DFT results

Q: What does rigid-ion Morse (force field) give for the strontium zirconium titanium oxide Sr2ZrTiO6 (Fm-3m) (-3% uniaxial strain along [001])?
A: The volume is 13.0 Å^3/atom.

Q: What does SevenNet-0 (machine-learned potential) give for the mercury cadmium sulfide HgCd3S4 (P3m1)?
A: The volume is 26.5 Å^3/atom.

Task: estimate the PBE+D3(BJ) result for the titanium tin sulfide TiSnS4 (Cm) (-2% biaxial strain in the (100) plane).
Answer: volume 20.2 Å^3/atom

Q: What does PET-OMAD-S (machine-learned potential) give for HfZrNb3CN4 (Imm2)?
A: The volume is 11.1 Å^3/atom.

Q: What does DFT-PBE give for the hafnium zirconium niobium oxide HfZr2NbO8 (Pmm2)?
A: The volume is 11.3 Å^3/atom.

Task: estimate the DFT-PBEsol result for the La-Ni-Sn compound LaNi2Sn2 (I4/mmm).
Answer: volume 20.2 Å^3/atom

Q: What does Stillinger-Weber (force field) give for HgZn3S3Te (Cm) (+0.75% uniaxial strain along [001])?
A: The volume is 23.1 Å^3/atom.

Q: What does EAM (force field) give for the W-Ni compound W2Ni (Fm-3m)?
A: The volume is 16.9 Å^3/atom.

Task: estimate the DFT-PBEsol result for the hafnium oxide HfO2 (Pca21) (+0.8% biaxial strain in the (010) plane).
Answer: volume 11.0 Å^3/atom
Experiment gives unstrained HfO2 (P21/c) a volume of 11.53 Å³/atom (diffraction).

Q: What does rigid-ion Morse (force field) give for SrAl2SnO6 (R32) (at 7.5 GPa)?
A: The volume is 10.1 Å^3/atom.

Task: estimate the DFT-r2SCAN result for CdZnSSe (Pmm2) (+0.75% biaxial strain in the (100) plane).
Answer: volume 24.1 Å^3/atom

Task: estimate the PET-OMat-S (machine-learned potential) result for MnFeSe2 (P-3m1) (-0.8% uniaxial strain along [0001]).
Answer: volume 16.1 Å^3/atom

Task: estimate the PBE+D3(BJ) result for TiAsCl (P3m1) (-0.5% biaxial strain in the (0001) plane).
Answer: volume 20.2 Å^3/atom

Q: What does PET-OMat-S (machine-learned potential) give for the barium chromium oxide BaCrO2 (P4/mmm) (-1% biaxial strain in the (001) plane)?
A: The volume is 16.1 Å^3/atom.

Task: estimate the DFT-r2SCAN result for InGa2AlSb4 (Pmm2).
Answer: volume 30.5 Å^3/atom

Task: estimate the r2SCAN+D3(BJ) result for AlNbAs2Cl2 (P2/m).
Answer: volume 20.7 Å^3/atom